Computed values

DFT (PBEsol) gives SnGeSi in C2/m (remark: doubtful) a density of states within about 0.2 eV of the Fermi energy of 0.032 states/eV per atom.
r2SCAN meta-GGA gives Y2GeSiO7 in Cm (+3% uniaxial strain along [001], other dimensions held) a total energy per atom referenced to zero strain of 6.508 meV atom⁻¹ and an axial stress under uniaxial loading (tensile positive) of 5.512 GPa.
DFT (PBEsol) gives Lu2Si2O7 in C2/m (+1.2% uniaxial strain along [100]) (remark: without LO-TO splitting) a maximum zone-center phonon frequency (no LO-TO splitting) of 1068 cm-1.
r2SCAN meta-GGA gives CaCdSi2O6 in No. 15 (remark: without LO-TO splitting) a maximum zone-center phonon frequency (no LO-TO splitting) of 1066 cm-1.
BLYP gives a 2D sheet of WVTe4 a vacuum work function of 4.54 eV.
DFT (PBEsol) gives Sc2In in No. 194 a crystal density of 5.112 g/cm^3, a nearest-neighbor distance averaged over all atoms of 2.949 Å, an a of 4.981 Å, a c of 6.190 Å and a mean distance between the Sc site and its first-shell neighbors of 3.192 Å. Experimentally, Sc2In (P63/mmc) has a = 5.05, c = 6.3 Å (powder).
PET-OMat-S (machine-learned potential) gives SrPd2As2 in No. 123 (remark: without LO-TO splitting) a maximum zone-center phonon frequency (no LO-TO splitting) of 200 cm-1.
CHGNet 0.3.0 (machine-learned potential) gives Zn2SeTe in R3m a volume of 26.6 Å^3/atom.